formula & symmetry & system & expt. & functional & remark & result \\
\hline
VInSbF6 & P3, No. 143 & - & - & rVV10 & - & formation energy from the elements -2.31 eV per atom \\
CuGaSTe & I2_12_12_1, No. 24 & - & - & GGA-PBEsol & doubtful: the gap is so narrow that the bands may be inverted & CBM effective mass 0.05 m_e \\
Zr3Pt2NiGa3 & P-62m, No. 189 & - & - & r²SCAN & - & DOS within ~0.2 eV of E_F 0.228 states/eV per atom \\
Mg2ZnO3 & C2/c, No. 15 & - & - & optB86b-vdW & doubtful: it includes the strain energy of another functional's geometry & formation energy from the elements -2.49 eV per atom \\
SrLa2SnO6 & R-3, No. 148 & - & - & r2SCAN+rVV10 & - & CBM effective mass 0.53 m_e \\
CaMg2P2O8 & P-3, No. 147 & lattice parameters set to SrMg2P2O8 values & - & GGA-PBEsol & - & lowest zone-center optical phonon frequency (negative if imaginary) 90.90 1/cm; average ε_∞ 2.499; zero-frequency electronic refractive index (directional average) 1.581; linear birefringence (e-ray index minus o-ray index) 0.004 \\
ordered Hf0.25Zr0.75Al & Cm, No. 8 & - & - & r²SCAN & - & formation energy from the elements -0.51 eV per atom \\
TaCrC & P3m1, No. 156 & - & - & MACE-MPA-0 (machine-learned potential) & - & lowest zone-center optical phonon frequency (negative if imaginary) 152.6 1/cm \\
trigonal BaSi2 & P-3m1 & +1.5% biaxial strain in the (10-10) plane & BaSi2 (orthorhombic, Pnma): highest zone-centre phonon = 486 cm⁻¹ (film, Raman microscopy) & r²SCAN & without LO-TO splitting & highest Γ-point phonon frequency 399 1/cm \\
Sr2PdO4 & Cmmm, No. 65 & - & - & WC & - & hole eff. mass (directional harmonic avg.) 1.525 m_e \\
Ir4P4Te3S & R3 & +1.5% biaxial strain in the (0001) plane & - & GGA-PBEsol & - & lowest zone-center optical phonon frequency (negative if imaginary) 99.22 1/cm \\
SrCaCl2 & R-3m & - & - & GGA-PBEsol & without LO-TO splitting & highest Γ-point phonon frequency 222 1/cm \\
BaSrZrNbO6 & F-43m, No. 216 & - & - & PBEsol+DMFT & - & largest persistent d-electron local moment in the paramagnet 0.270 μ_B; largest instantaneous d-shell magnetic moment 1.462 μ_B; quasi-particle mass in units of the bare band mass 1.261 \\
Ti2MoTe6 & C2/m, No. 12 & - & - & HSE & - & DOS within ~0.4 eV of E_F 0.459 states/eV per atom \\
LaY2O4I & P4/mmm & - & - & r²SCAN & - & atomic volume 19.2 A^3/atom \\
MgCd2S2Te & P3m1, No. 156 & P = 3 GPa & - & GGA-PBEsol & without LO-TO splitting & highest Γ-point phonon frequency 322 1/cm \\